Computed values

| formula | symmetry | case | functional | remark | volume per atom [Å³/atom] | measured |
|---|---|---|---|---|---|---|
| monoclinic ordered AlP₀.₇₅As₀.₂₅ | Cm, No. 8 | - | GGA-PBE | - | 21.5 | - |
| rhombohedral InGaZnO₄ | R3m, No. 160 | - | LDA | - | 11.5 | - |
| fcc Au | - | - | r²SCAN | - | 17.8 | volume 16.96 Å³/atom (diffraction) |
| rhombohedral Zr₂Te₃ | R3̄, No. 148 | +1% uniaxial strain along [0001] | GGA-PBEsol | - | 27.2 | - |
| monoclinic Tl₂SnTe₃ | C2/m, No. 12 | -2.4% biaxial strain in the (001) plane | LDA | - | 32.3 | - |
| Al2PSb | P-4m2 | - | r2SCAN+rVV10 | - | 24.5 | - |
| Hf2TiSnO8 | P2 | - | SevenNet-0 (machine-learned potential) | - | 12.0 | - |
| rhombohedral GaBNSb | R3m, No. 160 | - | GGA-PBEsol | - | 15.0 | - |
| monoclinic TeSe₅ | C2, No. 5 | +1.5% biaxial strain in the (010) plane | GGA-PBEsol | - | 25.8 | - |
| rhombohedral CdMnSSe | R3m, No. 160 | - | GGA-PBEsol | not the ground state | 19.4 | - |
| tetragonal ThSbTe | P4/nmm, No. 129 | - | LDA | - | 28.3 | - |
| cubic Zr₄C₃N | Pm3̄m, No. 221 | - | GGA-PBEsol | - | 12.5 | - |
| eta-Cu₂In | - | at 6 GPa | AM05 | - | 14.2 | - |
| HfSnO4 | Cmmm | -1% uniaxial strain along [010] | MACE-MPA-0 (machine-learned potential) | - | 12.6 | - |
| hexagonal Mg₁₄AlBi | P6̄m2, No. 187 | - | GGA-PBE | - | 22.9 | - |
| wurtzite InSb | - | - | r2SCAN+SOC | - | 35.3 | InSb (F-43m): volume 33.85 Å³/atom (diffraction) |
| rhombohedral LaOF | - | - | GGA-PBE | - | 16.2 | volume 15.96 Å³/atom (diffraction) |
| hexagonal W₂Mo₅N₇ | P6̄m2, No. 187 | +1% biaxial strain in the (0001) plane | r²SCAN | - | 10.3 | - |
| SrZnRuO4 | I4mm | - | MACE-MPA-0 (machine-learned potential) | - | 13.2 | - |
| Ba2Ag2PAs | P-6m2 | - | PBE+D3 | - | 27.1 | - |
| CdPtF6 | R-3 | - | PET-OMat-S (machine-learned potential) | - | 14.9 | volume 13.82 Å³/atom (diffraction) |
| tetragonal ordered Hf₀.₅Ti₀.₅O₂ | I4̄m2, No. 119 | at 3 GPa | GGA-PBEsol | - | 12.4 | - |
| monoclinic Mo₃CrCN₃ | Pm, No. 6 | at 6 GPa | SCAN | - | 9.5 | - |
| orthorhombic InGaSeTe | Fmmm, No. 69 | - | GGA-PBEsol | - | 27.4 | - |
| tetragonal FeCo₃ | P4/mmm, No. 123 | +1% biaxial strain in the (100) plane | GGA-PBE | - | 11.4 | - |
| hexagonal La₅Pb₃ | P6₃/mcm, No. 193 | +1.2% biaxial strain in the (0001) plane | PET-MAD-S 1.6 (machine-learned potential) | - | 35.5 | - |
| orthorhombic LiAuO | Fddd, No. 70 | -1.5% uniaxial strain along [100] | GGA-PBE | - | 13.3 | - |
| InGaPAs | Cm | +1.5% uniaxial strain along [010] | GGA-PBEsol | - | 24.1 | - |
| NaCl-type SnS | - | - | GGA-PBEsol | - | 23.6 | volume 24.39 Å³/atom (diffraction) |
| orthorhombic In₆Ga₂Te₇S | Amm2, No. 38 | -1% uniaxial strain along [100] | GGA-PBE | - | 31.6 | - |
| orthorhombic AgCuO | Cmme, No. 67 | +3.6% uniaxial strain along [001] | LDA | doubtful: it relaxed to a cell whose proportions differ from the given one's by over 8% | 14.3 | - |
| baddeleyite-type TiO2 | P21/c | - | MACE-MPA-0 (machine-learned potential) | - | 10.0 | volume 8.68 Å³/atom (diffraction) |